| Crystal | Symmetry | Case | experiment | Method | Average volume per atom [Å³/atom] |
|---|---|---|---|---|---|
| PdCu2 | C2/m | +2.4% uniaxial strain along [100] | - | SOGGA | 12.4 |
| AlAuNb | #63 | - | - | MACE-MPA-0 (machine-learned potential) | 16.8 |
| CuCrTe$_{4}$ | #10 | +1.5% (100) biaxial strain | - | MACE-MPA-0 (machine-learned potential) | 27.3 |
| LaPdGa2Si | I4mm | - | - | MACE-MPA-0 (machine-learned potential) | 19.7 |
| Ru$_{3}$V | #221 | - | - | OFR2 | 13.4 |
| YZr3Al8 | R3m | - | - | DFT (r2SCAN) | 18.2 |
| Co$_{2}$LuGe$_{2}$ | #139 | -1.5% strain applied along the [001] axis | - | hybrid DFT (HSE06) | 14.9 |
| Pt$_{2}$Ta | #139 | - | Pt2Ta (Cmcm): volume = 15.90 Å³/atom (diffraction) | DFT (PBEsol) | 15.9 |